Calculated properties

Zn2SSe (P-4m2) (+1% biaxial strain in the (001) plane) was studied in PBE (remark: without LO-TO splitting), where its top optical phonon equals 266 cm⁻¹.
Zn10SSe8Te (Cm, no. 8) (-3% (001) biaxial strain) was studied in PBE+D3(BJ), where its mean electron mass equals 0.11 electron masses.
Within PBEsol, an ultrathin sheet of GeS2 (uniaxially strained in-plane by +3%, normal to a shortest lattice vector) is found to have a mean distance to the nearest neighbour of 2.250 Å, a height between the outermost atoms of 2.822 Å, a shortest distance from S to its first shell of neighbours of 2.243 Å, a longest distance from S to its first shell of neighbours of 2.265 Å and a transverse strain in the plane of 0.143 %.
MgPbO3 (R3c, no. 161) was studied in PBEsol, where its bulk modulus equals 127 GPa.
Mo6NiRh (Pm-3) was studied in PET-OMAD-S (machine-learned potential), where its volume equals 14.5 Å³ per atom.
Measurements on BaAu2 (P6/mmm) find a volume of 27.44 Å³/atom (diffraction). Within PET-OMat-S (machine-learned potential), BaAu2 (P6/mmm, no. 191) is found to have a volume of 29.4 Å³ per atom.
WTaSeTe3 (Pm) was studied in PBE+D3(BJ), where its density of states within about 0.4 eV of the Fermi level equals 0.412 states/eV per atom.
Within PBE, ZrMoN2 (P-6m2, no. 187) is found to have a density of states within about 0.2 eV of the Fermi level of 0.431 states/eV per atom and a mean Fermi velocity of 4.473 10⁵ m/s.
Within PBEsol, Ge3SiO8 (P2, no. 3) is found to have a theoretical band gap of 2.56 eV.
Within PBEsol, InGa3As3Bi (Amm2, no. 38) (4 GPa) is found to have a volume of 24.6 Å³ per atom.
Within LDA, HfTiZr2O8 (P-42m, no. 111) is found to have a theoretical band gap of 3.38 eV.
When unstrained VNi2 (Immm) is measured, the volume is 11.57 Å³/atom (diffraction). Within MEAM (force field), Pt2Mo-type VNi2 (+4.5% [100] uniaxial strain) is found to have a volume of 12.4 Å³ per atom.
Within PBEsol, TiSi3O8 (R3m) is found to have a hole mass (harmonic mean over directions) of 1.496 m_e.
Hf2CN (R-3m) was studied in PBE, where its volume equals 12.1 Å³ per atom.
Within HSE06@PBE, MgZn5O6 (Cm, no. 8) (-3% [100] uniaxial strain) is found to have a theoretical band gap of 2.94 eV.
Within PBE, Ag2PdSn (Pm) (-1.5% biaxial strain in the (100) plane) is found to have a density of states within about 0.2 eV of the Fermi level of 0.351 states/eV per atom, an energy relative to the unstrained cell of 2.779 meV/atom and a mean in-plane stress, positive in tension of -1.455 GPa.
Experimentally, BiFeO3 (R3c) has an ordered moment of 3.9 μB (for Fe, give or take 0.2, including the spin that spreads onto neighbouring oxygen, at 5 K, by inelastic neutron scattering, on a single crystal). Within PBEsol+U, rhombohedral BiFeO3 (20 GPa) is found to have a largest spin moment on one atom of 3.964 μB.
Experiment gives Ga2O3 (alpha (corundum, rhombohedral), R-3c) an electron mass of 0.297 m_e (film, in the basal plane, infrared ellipsometry). Within r2SCAN, corundum-type Ga2O3 is found to have a mean electron mass of 0.25 electron masses.
Within PBE, Li2BiNbO6 (Amm2, no. 38) (-1.5% [010] uniaxial strain) is found to have an energy relative to the unstrained cell of 0.792 meV/atom and a uniaxial stress, positive in tension of -0.990 GPa.
Within PBE, TaSiC2 (P3m1, no. 156) (+2.25% [0001] uniaxial strain) is found to have a mean transverse strain of -0.452 %.
Within rev-vdW-DF2, Mo2SeTe3 (P3m1, no. 156) is found to have a volume of 24.0 Å³ per atom.
Within PBE, Cs2Au2I3Cl3 (Fmm2) is found to have a theoretical band gap of 1.06 eV.
KTlCl2 (P-3m1, no. 164) (keeping the KTlBr2 lattice) was studied in PBEsol, where its lowest optical phonon at the zone centre (negative if imaginary) equals 15.56 cm⁻¹, its mean electronic relative permittivity equals 3.007, its long-wavelength refractive index (mean over directions) equals 1.734 and its birefringence (extraordinary less ordinary index) equals -0.017.
Experiment gives YTaO4 (M' monoclinic, P2/c) a density of 7.55 g/cm³ (lightly doped phosphor). Experiment gives YTaO4 (P2/c) a = 5.109, c = 5.296 Å (powder, synchrotron X-ray diffraction, on the paper's own axes). Within PBE, M'-YTaO4 (P2/c) (at 7.5 GPa) is found to have a lattice constant a of 5.093 Å, a lattice constant b of 5.383 Å, a lattice constant c of 5.277 Å, a density of 7.713 g/cm³, a mean distance to the nearest neighbour of 1.977 Å and a shortest distance from Y to its first shell of neighbours of 2.277 Å.
Within PBEsol, ScBi2AlO6 (P-6m2) is found to have a hole mass (harmonic mean over directions) of 1.420 m_e.
Al4Se3S (P3m1, no. 156) was studied in PBE+D3, where its lowest optical phonon at the zone centre (negative if imaginary) equals 21.57 cm⁻¹.
Measurements on PbCl2 (C23, Pnma) find a static permittivity of 33.5 (at 5 MHz). Within PBE, PbCl2 (P42/mnm, no. 136) is found to have a static permittivity of 20.4.
Within PBEsol, Sc4InN5 (R-3m, no. 166) is found to have a theoretical band gap of 0.39 eV.
MgCd3S3Se (R3m, no. 160) (keeping the MgZn3S3Se lattice) was studied in PBE, where its theoretical smallest direct gap equals 1.421 eV.
Within PBEsol, Al3PAs2 (P3m1, no. 156) (+0.5% (0001) biaxial strain) is found to have an energy relative to the unstrained cell of 0.540 meV/atom and a mean in-plane stress, positive in tension of 0.824 GPa.
Within r2SCAN, lisitsynite (KBSi2O6) (-1.5% [001] uniaxial strain) is found to have a theoretical smallest direct gap of 6.262 eV.
La2CdGe (Amm2, no. 38) was studied in PBE, where its density equals 6.523 g/cm³, its mean distance to the nearest neighbour equals 3.030 Å, its lattice constant a equals 4.418 Å, its lattice constant b equals 4.544 Å, its lattice constant c equals 11.74 Å and its mean distance from the Ge site to its 2 nearest neighbours equals 2.837 Å.